Simulation summary

When Sr2SiS4 (Pnma) is calculated with r2SCAN+rVV10, the theoretical VBM–CBM gap is 3.4 eV. Measurements on Sr2SiS4 (P21/m) find an optical gap of 4.35 eV (roughly, the onset of absorption, at an unstated temperature, by diffuse reflectance, on a powder).
When CaLa2CoO6 (R-3) is calculated with HSE06, the theoretical VBM–CBM gap is 3.0 eV.